Comparing methods with experiment: lattice constant a

NiSe (R3m): measured: 10.01 Å (mäkinenite (γ)); 10.007 Å (γ, millerite type, hexagonal axes, X-ray powder diffraction) | calculated: rev-vdW-DF2 9.953 Å; r²SCAN 9.943 Å; PBEsol 9.836 Å
B2 MgTl (Pm-3m): measured: 3.64 Å (CsCl type, 298 K) | calculated: PBEsol 3.616 Å
CdY (Pm-3m): measured: 3.719 Å (CsCl type, 298 K) | calculated: LDA 3.646 Å; PBEsol 3.689 Å
Mg2LaNi9 (R-3m): measured: 4.886 Å (PuNi3 type); 4.938 Å (PuNi3 type) | calculated: PBEsol 4.832 Å; r²SCAN 4.867 Å; PBE 4.895 Å
CeRuAsO (P4/nmm): measured: 4.096 Å | calculated: PBEsol 4.056 Å
cubic K2LiAlF6: measured: 7.842 Å (diffraction) | calculated: PBE 7.976 Å
TbNi9In2 (P4/mbm): measured: 8.212 Å (YNi9In2 type) | calculated: PBE 8.222 Å
ReCr2O6 (P42/mnm): measured: 4.542 Å (trirutile) | calculated: r²SCAN 4.517 Å; PBE+U 4.606 Å